Calculated properties

[HSE06 hybrid DFT] Ba₃Bi₄Br₁₂Sr₉ (#166): ΔH_f = -1.90 eV/atom
[r2SCAN+rVV10] Bi₂₅In₂₇O (#1): volume per atom = 30.1 Å3/atom
[r2SCAN meta-GGA] Ni2SeS (R3m): ΔH_f = -0.39 eV/atom
[r2SCAN+U] O₂₅Ti₄W₆ (#36): volume per atom = 17.0 Å3/atom
[r2SCAN meta-GGA] SrO2 (I4/mcm): volume per atom = 13.6 Å3/atom; vs experimental value: SrO2 (I4/mmm): volume = 13.76 Å³/atom (diffraction)
[r2SCAN meta-GGA] Au₂CaHfO₄ (#10): modulus of rigidity (G) = 36 GPa, Young's modulus = 99 GPa
[r2SCAN meta-GGA] MnHf29N40 (Cm): modulus of rigidity (G) = 127 GPa, Young's modulus = 315 GPa
[r2SCAN+rVV10] MgNb₂Ta (#129): ρ_calc = 8.62 g/cm3, decomposition energy ΔE_d (compound minus competing phases) = 133 meV atom⁻¹, cohesive energy = 5.79 eV/atom, density of states at the Fermi level = 1.05 per eV per atom
[r2SCAN+rVV10] KCu2Au3 (P6/mmm): ρ_calc = 11.19 g/cm3, decomposition energy ΔE_d (compound minus competing phases) = 57 meV atom⁻¹, cohesive energy = 3.55 eV/atom, density of states at the Fermi level = 0.26 per eV per atom
[RPA, on RPBE's structures] (0001)-oriented Ag₆CV₂ surface (#164), sites: 1: ΔE_O* (RPA) = 2.08 eV
[r2SCAN meta-GGA] (0001)-oriented Ho₃Pt₂ surface (#148): surface energy σ = 1.11 J m⁻²
[r2SCAN meta-GGA] HfS₂SiZr (#129): volume per atom = 17.4 Å3/atom
[r2SCAN meta-GGA] Mg₄O₃₂PbSn₃Te₂Zn₁₄ (#5): bulk modulus = 154 GPa
[r2SCAN+U] double perovskite Ca₂FeO₆Ta: volume per atom = 11.7 Å3/atom
[r2SCAN meta-GGA] Ni3Se4S2 (Pnnm): magnetization M = 0.00 μ_B/atom
[r2SCAN+rVV10] NaHf4Cu2Si4As2Se2Cl (I4/mmm): ρ_calc = 7.66 g/cm3, cohesive energy = 5.22 eV/atom, density of states at the Fermi level = 0.16 per eV per atom
[r2SCAN meta-GGA] (110)-oriented Ac₂Mo₃O₁₂ surface (#15) (remark: perhaps lowered by a distortion): surface energy σ = 0.46 J m⁻²
[r2SCAN meta-GGA] (011̄5)-oriented Al₂N₃Sc₄ surface (#164): surface energy σ = 1.35 J m⁻²
[r2SCAN meta-GGA] Hf(CN2)2 (P42/mnm): magnetization M = 0.00 μ_B/atom
[HSE06 hybrid DFT] Ti2Pt2AlSb (P-4m2): HSE06 bulk modulus = 159 GPa, elastic shear modulus μ at the HSE06 level = 71 GPa, elastic modulus E at the HSE06 level = 186 GPa
[r2SCAN meta-GGA] Ge₂HfO₆ (#136): hole self-trapping energy = 0.28 eV, energy of the self-trapped hole level above the valence band maximum = 1.49 eV
[r2SCAN meta-GGA] (111)-oriented spinel LiO₄Rh₂ surface: surface energy σ = 1.33 J m⁻²
[r2SCAN meta-GGA] As₂CsGe₄Ru₆Y₂ (#139): ρ_calc = 7.48 g/cm3, decomposition energy ΔE_d (compound minus competing phases) = 3 meV atom⁻¹, cohesive energy = 5.17 eV/atom, density of states at the Fermi level = 0.28 per eV per atom
[r2SCAN meta-GGA] Fe₅Ir₂Mn (#123): ΔH_f = -0.16 eV/atom